First-principles data

When trigonal ScInO3 [P3m1] ((11-20) biaxial strain, ε = +1.2%) is calculated with r2SCAN, the mean electron effective mass is 0.36 electron masses. Experimentally, SnS (Pnma) has a volume of 24.54 Å³/atom (diffraction). We ran LDA on beta-SnS [Cmcm] and found that its volume is 22.6 Å³ per atom. When tetragonal LaB4 [P4/mbm] is calculated with PBEsol, the density of states within about 0.4 eV of the Fermi level is 0.142 states/eV per atom. When orthorhombic VNa3As2Cl2 [Fmm2] (at 1 GPa) is calculated with PBE, the density is 2.937 g/cm³, the mean distance to the nearest neighbour is 2.460 Å, the shortest distance from V to its first shell of neighbours is 2.266 Å, the longest distance from V to its first shell of neighbours is 2.290 Å and the change in volume is -18.67 %. When orthorhombic MoW2Si6 [C222] ((100) biaxial strain, ε = +1.2%) is calculated with r2SCAN (remark: without LO-TO splitting), the highest zone-center phonon frequency is 408 cm⁻¹. When orthorhombic WTaO4 [Cmmm] is calculated with r2SCAN (remark: doubtful: it includes the strain energy of another functional's geometry), the formation energy is -2.37 eV per atom. We ran GW (G0W0 from PBE) on ScInGa2O6 [P3m1] and found that its computed smallest direct gap is 3.353 eV. We ran revPBE on monoclinic MoNbTa2C4 [C2/m] and found that its density of states within about 0.2 eV of the Fermi level is 0.314 states/eV per atom.